- diamond cubic Si (space group Fd-3m): B3LYP calculated bandgap energy 1.82 eV [measured: band gap 1.12 eV (diamond structure)]
- danburite (CaSi2B2O8): BLYP high-frequency dielectric constant 2.76
- tetragonal TbPO4: r2SCANh high-frequency dielectric constant 3.05
- SnCs2I6 double perovskite: DFT (PBEsol) volume per atom 42.9 Å^3/atom [measured: volume 43.67 Å³/atom (293 K, diffraction)]
- monoclinic Nb2Rb3AsSe11 (space group Cc, #9): LAK a 15.461 Å, b 13.585 Å, cell parameter along the c axis 10.262 Å, crystallographic angle β 100.25 deg
- hexagonal close-packed Tm: PET-OMat, Reuss's bound at 300 K, on a structure that the potential relaxed and DFT didn't bulk modulus B0 39 GPa [measured: bulk modulus 44.5 GPa (hcp, 300 K)]
- cubic Nb-Ir compound Nb3Ir (space group Pm-3n, #223): revPBE a 5.182 Å [measured: a = 5.135 Å (A15)]
- tetragonal Mn7SiO12 (space group I41/acd, #142): revTPSS calculated bandgap energy 0.21 eV